Computed values

europium diiodide (EuI$_2$) in Pnma, No. 62 was studied in HSE06, where its computed band gap equals 3.47 eV. Within PBEsol, LaVMnP$_2$ in I-4m2, No. 119 (at the lattice parameters of SrVMnP$_2$) (remark: doubtful) is found to have a computed band gap of 0.00 eV. Cu$_2$SO$_3$ in P2$_1$/c, No. 14 (+0.8% (010) biaxial strain) was studied in HSE06, where its computed band gap equals 3.44 eV. K$_2$PbTa$_2$O$_7$ in I4/mmm, No. 139 was studied in HSE06, where its computed band gap equals 3.43 eV. Within BLYP, CrCu3 in Pm-3m (on the lattice of CrIr3) is found to have a computed band gap of 0.00 eV. tetraiodomethane (CI$_4$) in I-42m, No. 121 (-1.6% uniaxial strain parallel to [110]) was studied in TASK, where its computed band gap equals 1.85 eV. silicon(IV) selenide (SiSe$_2$) in C222$_1$, No. 20 was studied in HSE06, where its computed band gap equals 2.86 eV. In the lab, SiSe2 (phase not stated) shows a band gap of 2.4 eV. PbHgSe2 in Amm2 (at 4 GPa) was studied in HSE06, where its computed band gap equals 0.00 eV. Within HSE06, HfWSe$_4$ in P2/m, No. 10 (+1.5% (001) biaxial strain) is found to have a computed band gap of 0.00 eV. Cu2In3Sn2 in C2/m was studied in HSE06, where its computed band gap equals 0.00 eV. Within GW (G₀W₀@r2SCAN), V$_2$MoO$_8$ in Cmm2, No. 35 (+1.5% uniaxial strain parallel to [100]) is found to have a computed band gap of 1.96 eV. Within PBEsol, Mn4CuC2As in P-6m2 is found to have a computed band gap of 0.00 eV. Within MN12-SX, antifluorite Mg2Ge in Fm-3m (+2% biaxial strain in the (111) plane) is found to have a computed band gap of 0.62 eV. In experiments on unstrained Mg2Ge (Fm-3m), the band gap is 0.74 eV (extrapolated to 0 K). Within GAM, C$_{14}$H$_{18}$Br$_2$At$_2$N$_2$ in P-1, No. 2 (+0.75% uniaxial strain parallel to [100]) is found to have a computed band gap of 2.31 eV. UCu$_2$As$_2$ in P-3m1, No. 164 was studied in HSEsol, where its computed band gap equals 0.00 eV. Within HSE06, ordered Ge$_{1.5}$Si$_{1.5}$C in Pmm2, No. 25 (-3.6% uniaxial strain parallel to [001]) is found to have a computed band gap of 0.46 eV.